DFT results

compound & space group & system & method & remark & result & lab value \\
\hline
RbK5Cl6 & C2/m, #12 & (100) biaxial strain, ε = +1.5% & PET-MAD-S 1.6 (machine-learned potential) & - & E_strain 1.207 meV atom⁻¹; mean in-plane stress (negative in compression) 0.408 GPa & - \\
rock-salt ErAs & - & - & TPSS & not the ground state & atomic volume 24 Å3/atom & volume 23.54 Å³/atom (diffraction) \\
Mn2SSe & P-6m2 & - & GGA-PBE & - & magnetic moment per atom 0.0 μB per atom & - \\
ordered Si0.5Sn0.5 & R3m, #160 & - & LDA & - & calculated smallest direct gap 0.312 eV & - \\